Simulation summary

PW91 predicts that WMoZn12 in R-3m (biaxially strained by -4.5% in the (0001) plane, cell otherwise fixed) has a max. atomic spin moment ms of 0.152 Bohr magnetons, a strain energy per atom of 66.86 meV atom⁻¹ and a mean in-plane stress (negative in compression) of -15.91 GPa.
DFT-PBEsol predicts that SnGe4Si in C2 (shear strain of +5.4% between the [100] and [010] directions) has a mean nearest-neighbour (NN) spacing of 2.467 Å, a shortest Sn–X distance (X in the first shell) of 2.607 Å and a longest Sn bond length in the first coordination shell of 2.733 Å.
DFT-r2SCAN predicts that VP (vanadium phosphide) in Fm-3m (remark: doubtful) has a density of states within about 0.2 eV of the Fermi energy of 1.023 states/eV per atom and an avg. Fermi velocity vF of 4.409 10⁵ m/s.
PET-OMat-S (machine-learned potential) predicts that TiNbMo2 in Imm2 (ε_[100] = +0.8%, uniaxial) has a strain energy per atom of 0.665 meV atom⁻¹ and a stress along the uniaxial loading direction (positive for tension) of 1.634 GPa.
CHGNet 0.3.0 (machine-learned potential) gives Hf3ZrO8 in P-42m (+2.4% (001) biaxial strain) an atomic volume of 12 Å³ per atom.
PBE+D3(BJ) predicts that SnPtSe4 in C2/m (-2.4% (100) biaxial strain) has a strain energy per atom of 9.751 meV atom⁻¹ and a mean in-plane stress (negative in compression) of -2.969 GPa.
rSCAN gives SnSiGe2 in P3m1 a density of states within about 0.2 eV of the Fermi energy of 0.027 states/eV per atom.
Experiment gives unstrained Ti (P63/mmc) a volume of 17.66 Å³/atom (diffraction). MEAM (force field) gives Ti (titanium) in P6/mmm (+2% (10-10) biaxial strain) an atomic volume of 18 Å³ per atom.
DFT-PBEsol predicts that CdZnSSe in R3m has a formation energy per atom of -0.7 eV atom⁻¹.
r2SCAN+rVV10 predicts that BiRuO3 in P4mm has a density of states within about 0.2 eV of the Fermi energy of 0.460 states/eV per atom.
PW91 predicts that CaPd2Si2 in I4/mmm (using the EuPd2Si2 cell parameters) has a density of states within about 0.2 eV of the Fermi energy of 0.520 states/eV per atom.
PET-OMAD-S+D3(BJ) (machine-learned potential) predicts that HfZrS2Se2 in P-3m1 (biaxially strained by +2% in the (0001) plane, cell otherwise fixed) has a strain energy per atom of 7.654 meV atom⁻¹ and a mean in-plane stress (negative in compression) of 2.767 GPa.
MACE-MPA-0 (machine-learned potential) gives TiMnS4 in P21/c (remark: without LO-TO splitting) a highest Γ-point phonon frequency of 297 1/cm.
DFT-PBE predicts that MgCoO2 in R-3m has a density of 5.032 g/cc, a mean nearest-neighbour (NN) spacing of 2.106 Å, a length of lattice vector a of 2.977 Å, a cell parameter along the c axis of 14.86 Å and an avg. NN distance at the Co site (6 neighbors) of 2.146 Å.
PET-MAD-S 1.6 (machine-learned potential) predicts that Sn3GeO8 in Immm (+1.5% uniaxial strain along [010], other dimensions held) has a strain energy per atom of 3.217 meV atom⁻¹ and a stress along the uniaxial loading direction (positive for tension) of 5.818 GPa.
In experiments on PbZr0.5Ti0.5O3 (alloy, P4mm), the refractive index is 2.54 (film, ellipsometry at 633 nm). In experiments on PbZr0.5Ti0.5O3 (perovskite, P4mm), the electronic permittivity is 5.64 (film, spectroscopic ellipsometry). DFT-PBEsol gives Pb2ZrTiO6 (PZT 50/50) in P4mm (ε_[110] = -3%, uniaxial) a minimum optical phonon frequency ω_min at the Γ point (imaginary modes negative) of 35.98 1/cm, a relative permittivity εr (electronic contribution, averaged over directions) of 6.622 and a long-wavelength refractive index n∞ averaged over polarisation directions of 2.573.
DFT-PBE predicts that Co2NiSi6 in P-3m1 (remark: doubtful: it includes the strain energy of another functional's geometry) has a formation energy per atom of -0.4 eV atom⁻¹.
PBE+D2 predicts that Ru2Si5 in P4/mmm has a density of states within about 0.4 eV of the Fermi energy of 0.287 states/eV per atom.
DFT-PBE gives MoSnS4 in P-4m2 (remark: doubtful: it includes the strain energy of another functional's geometry) a formation energy per atom of -0.1 eV atom⁻¹.
GLLB-SC predicts that CdHg5Te6 in C2 (+3% biaxial strain in the (001) plane) has a computed Eg (direct) of 1.337 eV.
SevenNet-0 (machine-learned potential) gives Sn3Ge3Si2 in P3m1 (remark: without LO-TO splitting) a highest Γ-point phonon frequency of 387 1/cm.
DFT-PBE predicts that GaBAs2 in R3m has a formation energy per atom of 0.0 eV atom⁻¹.
Experiment gives P2O3 (P21/m) a volume of 16.60 Å³/atom (diffraction). DFT-PBEsol gives P2O3 (phosphorus trioxide) in P-3m1 (remark: doubtful) an atomic volume of 17 Å³ per atom.
In the lab, unstrained Cu3As (domeykite, I-43d) shows a density of 7.93 g/cm³ (calculated from X-ray cell). DFT (LDA) gives Cu3As in I-43d (-0.75% uniaxial strain along [001]) a density of 8.465 g/cc, a mean nearest-neighbour (NN) spacing of 2.374 Å, a shortest As–X distance (X in the first shell) of 2.373 Å, a longest As bond length in the first coordination shell of 2.539 Å and an average transverse strain of 0.286 %.